First-principles data

crystal; symmetry; case; theory; remark; result; measured
Pt₂FeSbO₈; P2; -; r²SCAN+U; -; "modulus of rigidity (G) 99 GPa; Young's modulus of elasticity 258 GPa"; -
ordered ReGe₀.₅Si₀.₅; P6̄m2; -; DFT-r2SCAN; -; volume 15 Å³ per atom; -
W₃La₂O₁₂; P4̄2₁m; -; r²SCAN0; without LO-TO splitting; top zone-centre optical mode 1037 cm⁻¹; W3La2O12 (alpha, modulated scheelite-type, C2/c): highest zone-centre phonon = 950 cm⁻¹ (powder, 300 K, Raman scattering)
AgBa₂F₈; Immm; -; DFT-r2SCAN; -; "modulus of rigidity (G) 21 GPa; Young's modulus of elasticity 55 GPa"; -
ZnSb₂ (111) surface; P4₁2₁2; -; r²SCAN+rVV10; -; E_surf 0.6 J/m²; -
ZrRhAs; F-43m; -; TASK; -; calculated smallest vertical gap minus fundamental gap at the TASK level 0.36 eV; -
α-Bi₂O₃; -; -; r²SCANh, of the electrons alone, at long wavelengths; -; "linear birefringence 0.152; optical index n 2.347"; refractive index = 2.42 (α (bismite), at 589 nm)
Si₂Te₃; P1; temperature: 600, bands: hse06, carriers: electrons, doping: 19; phonons at Γ and the response to a field (r²SCAN+rVV10); -; "total (electronic + ionic) dielectric constant passed to AMSET 8.3; effective POP energy 25 meV"; -
Zn₂Pt₃Te; I4/mmm; -; r²SCAN+rVV10; -; calculated band gap 0.0 eV; -
monoclinic WY₂O₆; -; -; DFT-r2SCAN; -; "absolute ratio of negative- to positive-Grüneisen mode contributions to thermal expansion at 300 K, calculated with r²SCAN 0.00 %; direction-averaged CLTE at 300 K (full QHA with r2SCAN) 7.6 ppm/°C"; -
Al₃Mo₄Ge₅; Pm; -; DFT-r2SCAN; -; "modulus of rigidity (G) 94 GPa; Young's modulus of elasticity 237 GPa"; -
Ta₄Cu₂O₁₁; C2/c; -; DFT-r2SCAN; -; calculated direct gap Eg^dir 1.67 eV; -
Ti3V2O11; C2/c; -; r²SCAN+U; -; "density 4.21 g/cm³; decomposition energy ΔEd (compound minus competing phases) 37 meV/atom"; -
Cd₃Li; Pm3̄m; -; DFT (LDA); -; bulk modulus K 59 GPa; -
W₄ZrY₇N₁₆; R3̄m; -; DFT-r2SCAN; the magnetic order is undecided; "maximum local magnetic moment 0.20 μB; μ0M 0.03 T; absolute DOS spin polarization at EF 71 %"; -
TiRu₂Ge; P6₃/mmc; -; Boltzmann equation in r²SCAN; -; "off-diagonal share of the lattice thermal conductivity at 300 K from r2SCAN Boltzmann transport 14.00 %; mean phonon Γ/ω at 300 K (r2SCAN BTE) 6.00 %"; -